- NaP5 [Pnma]: r²SCAN cell volume per atom 21.1 Å3/atom
- BiCo2O6 [P-31m]: r²SCAN cell volume per atom 10.5 Å3/atom
- NaPtPb2 [Cmcm]: r²SCAN cell volume per atom 24.9 Å3/atom
- tetragonal Mn2RhSn: r²SCAN cell volume per atom 15.7 Å3/atom
- lanthanum diarsenide [P2_1/c]: r²SCAN cell volume per atom 25.5 Å3/atom [lab value: LaAs2 (Cc): volume = 24.90 Å³/atom (295 K, diffraction)]
- BaSiTe3 [P-1]: r²SCAN+rVV10 cell volume per atom 35.6 Å3/atom
- rhombohedral tetraaluminium tricarbide: r²SCAN cell volume per atom 11.5 Å3/atom [lab value: volume = 11.42 Å³/atom (diffraction)]
- Nb4O5 [I4/m]: r²SCAN cell volume per atom 11.0 Å3/atom [lab value: Nb4O5 (P42/nmc): volume = 11.83 Å³/atom (diffraction)]
- CrVO3 [R-3]: r²SCAN+U cell volume per atom 9.9 Å3/atom
- Li2CaAl2Si2 [R-3m]: r²SCAN cell volume per atom 18.0 Å3/atom
- Pt5AlSb [P4/mmm]: r²SCAN cell volume per atom 16.4 Å3/atom
- LaRh3PtB [P6/mmm]: r²SCAN cell volume per atom 15.9 Å3/atom